rMS-RPBEl predicts that cubic AlLiPdZr (F4̄3m, no. 216) has a volume of 16.0 Å3/atom.
r²SCAN gives Ta3Ni4 (I4/mmm) (+1.6% biaxial strain in the (110) plane) a volume of 13.9 Å3/atom.
CHGNet 0.3.0+D3(BJ) (machine-learned potential) gives C6H5I2N (P212121) (-1% biaxial strain in the (010) plane) a volume of 14.1 Å3/atom. Experimentally, unstrained C6H5I2N (P212121) has a volume of 14.58 Å³/atom (200 K, diffraction).
PBEsol0 predicts that tetragonal BeGe₂MgP₄ (I4̄, no. 82) has a volume of 19.2 Å3/atom.
r²SCAN predicts that tetragonal As₄HgMgPb₂ (I4̄, no. 82) ((001) in-plane biaxial strain of -0.5%) has a volume of 29.5 Å3/atom.
LDA gives α-caesium lead bromide (uniaxial [110] strain of -0.5%) a volume of 38.8 Å3/atom. In experiments on unstrained CsPbBr3 (Pm-3m), the volume is 40.45 Å³/atom (diffraction).
AM05 gives trigonal Ge₂HgS₂Te (P3̄m1, no. 164) a volume of 21.9 Å3/atom.
MACE-MPA-0 (machine-learned potential) gives Ca2TaTiO6 (R3) a volume of 12.2 Å3/atom.